Computed values

We ran MACE-MPA-0+D3(BJ) (machine-learned potential) on Mo4SSeTe6 in Pm and found that its GH is 23.32 GPa, its VRH-averaged elastic modulus E is 59.51 GPa and its ν_VRH is 0.276.

We ran SevenNet-l3i5+D3(BJ) (machine-learned potential) on HO in P4_12_12 and found that its average volume per atom is 7.7 Å³/atom. As measured, it has a volume of 8.24 Å³/atom (diffraction).

We ran GGA-PBE on CdSiNSb in P3m1 (+0.75% uniaxial strain along [1-100]) and found that its mean strain normal to the load axis is -0.181 %.

We ran MACE-MPA-0+D3(BJ) (machine-learned potential) on baddeleyite (ZrO2) and found that its average volume per atom is 12.1 Å³/atom. When ZrO2 (P21/c) is measured, the volume is 11.72 Å³/atom (diffraction).

We ran GGA-PBE on SnO2 in P6222 (on the lattice of TiO2) and found that its electron band mass is 0.39 m₀. Experimentally, unstrained SnO2 (P42/mnm) has an electron mass of 0.3 m_e (density-of-states).

When Si2Sb2O in I4/mmm is calculated with rSCAN, the density of electronic states g(E) within roughly 0.2 eV on either side of the Fermi level is 0.316 states/eV per atom.

We ran CHGNet 0.3.0 (machine-learned potential) on Cd2AsCl in P3m1 and found that its frequency of the lowest Γ-point optical mode (negative values denote imaginary frequencies) is 24.56 cm-1.

We ran rev-vdW-DF2 on SnCdO2 in P4mm (at 2 GPa) (remark: doubtful: the average over energy may be far from the value at the Fermi level itself, and can even change the other way) and found that its density of electronic states g(E) within roughly 0.4 eV on either side of the Fermi level is 0.307 states/eV per atom.

We ran PBE+D3(BJ) on In3PAsSb in Cm and found that its ΔEf is -0.13 eV/atom.

When In2O3 in P-3m1 (on the lattice of Y2O3) is calculated with GGA-PBE, the density of electronic states g(E) within roughly 0.2 eV on either side of the Fermi level is 0.019 states/eV per atom.

We ran GGA-PBE on MoP in P-6m2 (at 3 GPa) and found that its average volume per atom is 14.4 Å³/atom. Experimentally, MoP (P-6m2) at ambient pressure has a volume of 14.35 Å³/atom (diffraction).

When Cd2SnGeO6 in R3 is calculated with HSE06@PBE, the calculated bandgap is 2.58 eV.

When PtSe2 in P-3m1 (on the lattice of SnSe2) is calculated with HSE, the calculated smallest direct gap is 1.180 eV.

We ran r²SCAN on Zr in Fm-3m and found that its density is 6.479 g cm⁻³, its average nearest-neighbor distance ⟨dNN⟩ is 3.210 Å, its cell length a is 4.539 Å and its minimum pair distance r_min around Zr sites is 3.210 Å. When Zr (P63/mmc) is measured, the density is 6.49 g/cm³ (343 K).

We ran GGA-PBE on TiCo2Be in Fm-3m and found that its average volume per atom is 10.9 Å³/atom.

We ran GGA-PBEsol on YCu2InO4 in C2/m and found that its density is 5.675 g cm⁻³, its average nearest-neighbor distance ⟨dNN⟩ is 1.915 Å, its cell length a is 11.60 Å, its b-axis length is 3.428 Å, its lattice parameter c is 5.902 Å and its conventional-cell β is 100.1 deg.